DFT results

r²SCAN run on SnHf2SiO8 in #65 finished: E_f = -3.1 eV/atom
r²SCAN run on NbNi2Al3 in #123 finished: ρλ along the c-axis = 12.11 10⁻¹⁶ Ω m²
GGA-PBEsol run on Ba2Zn3S5 in #65 finished: E_f = -1.1 eV/atom
r²SCAN+D3(BJ) run on In2SSeTe in #11 finished: softest optical mode frequency at q = 0 (negative if unstable) = -35.66 1/cm
PET-OMat-S (machine-learned potential) run on Sc3Te2Se in #164 (remark: without LO-TO splitting) finished: highest optical phonon frequency at Γ = 228 1/cm
HSE run on rutile molybdenum dioxide in #136, +2.4% shear strain between [110] and [001] finished: calculated bandgap energy = 0.0 eV
HSE run on Cs2ThSnS4 in #10 (remark: doubtful: it includes the strain energy of another functional's geometry) finished: E_f = -1.5 eV/atom
DFT-LDA run on RbCd2BO3Cl2 in #155 finished: volume = 23 Å³/atom
TPSS run on In3AlSb2As2 in #160, +2.4% biaxial strain in the (0001) plane finished: density of states N(E) averaged over approximately EF ± 0.2 eV = 0.037 states/eV per atom
SCAN0 run on LaAlTe2 in #6, -2.4% uniaxial strain along [001] finished: volume = 29 Å³/atom
GGA-PBEsol run on RbGaO2 in #122 finished: direction-averaged hole mass mh (harmonic mean) = 2.890 m_0, isotropic shear modulus μ (Hill approximation) = 28.86 GPa, Hill Young's modulus EH = 75.83 GPa, elastic stiffness constant C11 = 143.2 GPa, elastic stiffness constant C12 = 42.12 GPa
vdW-DF-cx run on Sr2PI in #164 finished: calculated bandgap energy = 1.4 eV
r²SCAN run on SnSi4Ge2C in #6 finished: cell length a = 6.211 Å, b-axis length = 3.780 Å, unit cell dimension c = 6.643 Å, theoretical density = 4.135 g/cm3, ⟨dNN⟩ = 2.183 Å, angle between the a and c axes of the conventional cell = 90.14 degrees
r²SCAN run on BaSrCrTaO6 in F-43m, at 6 GPa (remark: not the ground state; without LO-TO splitting) finished: highest optical phonon frequency at Γ = 862 1/cm
r²SCAN run on SrIrFeGe2 in #22 finished: calculated bandgap energy = 0.0 eV
GFN1-xTB (tight binding) run on Cu2ZnI4 in #121 finished: calculated minimum direct band gap = 2.882 eV; vs observed: Cu2ZnI4 (I-42m): band gap = 3.1 eV (film, optical absorption)